At the LDA level, gallium on the aluminum site (site 2 of 2) in Zn3Al2Sn3N8 (P-4) (1-in-4 replacement) shows a theoretical largest energy gap near the Fermi level of 0.539 eV and a theoretical E_LUMO − E_HOMO of 0.539 eV.
According to PET-OMAD-S (machine-learned potential), MgYAl4 (Immm) has a bulk modulus B of 62 GPa.
At the SG4 level, silver on the lead site (site 2 of 4) in Pb4Cd2SnTe7 (Cm) (1-in-12 replacement) shows a theoretical E_LUMO − E_HOMO of 0.000 eV.
At the HSE06 level, Mg2STe (I-42d) shows a cell parameter a of 6.074 Å, a cell length c of 11.99 Å, a density ρ of 3.127 g cm⁻³, a ⟨dNN⟩ of 2.552 Å and a minimum nearest-neighbour distance of 2.475 Å.
According to AM05, a neutral hafnium-on-copper antisite defect in KCuHfS3 (Cmcm) (36 atoms per supercell) has a theoretical largest energy gap near the Fermi level of 1.003 eV and a theoretical E_LUMO − E_HOMO of 0.000 eV. As measured, undoped KCuHfS3 (Cmcm) has a band gap of 1.7 eV (powder, diffuse reflectance).
According to LDA, the (101) surface of ZrNb2N (P4/nmm) (9.4 Å film) (remark: doubtful: it includes the strain energy of another functional's geometry) has an E_surf of 2.86 J/m2.
At the MS-PBEl level, NbMoS4 (Pmmn) (remark: doubtful: it includes the strain energy of another functional's geometry) shows a ΔEf of -0.87 eV per atom.
According to LDA, the (10-11) surface of VCu2 (P6/mmm) (10.0 Å film) has a density of states within about 0.2 eV of the Fermi energy of 0.575 states/eV per atom.
At the r2SCAN level, the (11-20) face of MnPtAl (P6_3/mmc) (d_slab = 8.6 Å) (remark: doubtful: it includes the strain energy of another functional's geometry) shows an E_surf of 1.67 J/m2.
At the r2SCAN level, Lu substituting for Ba in Ba2RuN2 (I4/mmm) (1 in 10) shows a substitutional energy of -0.54 eV.
According to optB86b-vdW+SOC, the (11-20) face of CeAl2Ge2 (P-3m1) (d_slab = 8.5 Å) (remark: doubtful) has a net spin moment of 0.19 μB per atom.
At the PET-MAD-S 1.6 (machine-learned potential) level, Cu2HgGeSSe3 (Cm) shows a bulk modulus B of 60 GPa.
At the AK13 level, zinc on the indium site in InPS2Se2 (P1) (1-in-6 replacement) shows a theoretical largest energy gap near the Fermi level of 2.760 eV and a theoretical E_LUMO − E_HOMO of 0.000 eV.
At the PBEsol level, a sheet of Zr2S3Se shows a CBM depth below vacuum of 5.35 eV.
According to r2SCAN, the (110) face of MgPd2Ga (Fm-3m) (d_slab = 6.5 Å) has a density of states within about 0.2 eV of the Fermi energy of 0.379 states/eV per atom.
At the SCAN+rVV10 level, aluminum on the cobalt site (6-fold site) in Ti4Co7Ge6 (Im-3m) (1-in-14 replacement) (remark: doubtful: it includes the strain energy of another functional's geometry) shows a substitutional energy of 2.87 eV.
According to r2SCAN, the (101) surface of Y2Au2Bi (P4/mbm) (10.3 Å film) has a ⟨dNN⟩ of 2.886 Å, a geometric slab thickness excluding atomic radii of 9.263 Å and a minimum nearest-neighbour distance of 2.787 Å.
According to r2SCAN+D3(BJ), boron on the nitrogen site in MoN (molybdenum mononitride) (P3m1) (1-in-18 replacement) has a density of states within about 0.4 eV of the Fermi energy of 0.500 states/eV per atom.
At the mBEEF level, gold on the tin site in 4H-tin disulfide (1-in-18 replacement) shows a net spin magnetization integrated over the cell of 1 Bohr magnetons and a largest on-site spin moment of 0.210 Bohr magnetons.
According to optB86b-vdW, Ag9Cu (P2/m) has a density of states within about 0.4 eV of the Fermi energy of 0.256 states/eV per atom.
At the LDA level, Ta2NbSe12I (P-42_1c) (remark: doubtful: the cells may differ in a second way, such as a distortion that only some of them made, so their differences needn't come from the stated change) shows a theoretical E_gap of 0.39 eV.
At the r2SCAN level, a neutral selenium-site vacancy (site 3 of 3) in Pt2Se3Te (Pm) (24 atoms per supercell) shows a density of states within about 0.4 eV of the Fermi energy of 0.324 states/eV per atom.
According to HSE06, Cl substituting for O (4-fold site) in CaSc2MoO6 (R3) (1 in 24) has a theoretical largest energy gap near the Fermi level of 1.836 eV, a theoretical E_LUMO − E_HOMO of 1.836 eV, a net spin magnetization integrated over the cell of 9 Bohr magnetons and a largest on-site spin moment of 1.873 Bohr magnetons.
At the MS1 level, a neutral Ge-on-Ru antisite in Ru4Zn2GaGe (P4/mmm) (32-atom cell) shows a density of states within about 0.4 eV of the Fermi energy of 0.792 states/eV per atom.